[r²SCAN+D3(BJ)] Nb2S3Se (space group P3m1), neutral S vacancy (site 4 of 6), 36-atom cell (remark: doubtful): density of states N(E) averaged over approximately EF ± 0.4 eV = 0.599 states/eV per atom
[r2SCAN] monoclinic ordered CoAs₀.₅Sb₀.₅ (space group #8): density of states N(E) averaged over approximately EF ± 0.4 eV = 0.592 states/eV per atom
[PET-MAD-S 1.6 (machine-learned potential)] InN: mean atomic volume = 15.5 Å³ per atom [measured: volume = 15.39 Å³/atom (diffraction)]
[PBE+D3] wurtzite CdO (space group P63mc), neutral Cd interstitial, 36-atom cell, Cd-rich (remark: doubtful: it includes the strain energy of another functional's geometry): formation energy E_f = 1.69 eV
[HSE06] (001) α-Sr₂VO₄ surface, t_film = 18.8 Å: largest atomic spin magnetic moment = 0.803 μB
[PBEsol] SnGeO4 (space group P-421m), (100) surface, 6.9 Å film: E_surf = 1.10 J/m²
[SevenNet-0 (machine-learned potential)] Cd4SnSiO8 (space group C2/m): E_f = -1.48 eV atom⁻¹
[PBE] Lu2AlGaO6 (space group R3) (remark: doubtful: it includes the strain energy of another functional's geometry): LuAlO₃–LuGaO₃ mixing energy (R3c endmembers as reference) = 8.666 meV atom⁻¹
[vdW-DF-C09] (112̄0) trigonal ordered AlP₀.₅As₀.₅ surface (space group #156), t_film = 5.9 Å: EA = 4.39 eV
[PBEsol] MgRh, (110) film, thickness ≈ 11 Å, Ir substituted for the outermost Rh: mean nearest-neighbour distance = 2.641 angstrom, geometric thickness (center to center of the outermost atoms) = 9.123 angstrom, minimum distance d_min from a substitution site to any atom in the rest of the slab = 2.599 angstrom
[SCAN] (110) cubic ZrPtSi surface (space group #216), t_film = 10.7 Å: EA = 3.82 eV
[PBE+D3(BJ)] (100) tetragonal GeO₂ surface, t_film = 13.3 Å: EA = 6.24 eV
[PBEsol] (0001) dhcp Cu surface, t_film = 10.3 Å: work function φ = 4.92 eV [measured: Cu (fcc, Fm-3m): work function = 4.65 eV (polycrystal, photoelectric)]
[PBEsol] (100) B31 NiSi surface, t_film = 10.3 Å: mean nearest-neighbour distance = 2.263 angstrom, z_max − z_min of the slab's atomic positions = 9.329 angstrom, shortest nearest-neighbor distance = 2.225 angstrom
[PBEsol] rhombohedral BaSr₂TiMoO₈ (space group #160): mean atomic volume = 15.4 Å³ per atom
[SevenNet-0 (machine-learned potential)] In3AlO6 (space group R3): elastic constant C44 = 59.82 GPa, max. Γ phonon freq. (computed cell) = 596.9 cm^-1, νH = 0.323, longitudinal acoustic velocity (polycrystalline average) = 6.167 km s⁻¹, polycrystalline transverse sound velocity = 3.151 km s⁻¹, Debye temperature ΘD from the average sound velocity = 459.0 K
[HSE06@PBE] h-MgO (space group #194): calculated maximum gap around the Fermi energy = 4.900 eV, calculated ε(lowest unoccupied) − ε(highest occupied) = 4.900 eV [measured: MgO (magnesia, Fm-3m): band gap = 7.8 eV]
[PBEsol] (110) orthorhombic TiNbSi₄ surface (space group #22), t_film = 6.2 Å: density of states N(E) averaged over approximately EF ± 0.2 eV = 0.660 states/eV per atom
[LDA] Sc4AlInN6 (space group Cmmm): mean atomic volume = 10.8 Å³ per atom
[rev-vdW-DF2] InS (space group P63/mmc), sheet, 2 layers: ionization potential = 6.30 eV
[PBEsol] L12 Pd₃Au (space group #221): calculated band gap = 0.00 eV
[r2SCAN] tetragonal Ta₂Co (space group #140): density of states N(E) averaged over approximately EF ± 0.4 eV = 0.889 states/eV per atom
[PBE] trigonal Ti₂NbN₃ (space group #164): unit-cell edge length a = 3.033 angstrom, lattice parameter c = 7.530 angstrom
[SCAN] cubic La₄Pb₃ (space group #220) (remark: doubtful: it includes the strain energy of another functional's geometry): E_f = -0.89 eV atom⁻¹ [measured: formation enthalpy = -489.1 kJ/mol (300 K, direct isoperibol calorimetry)]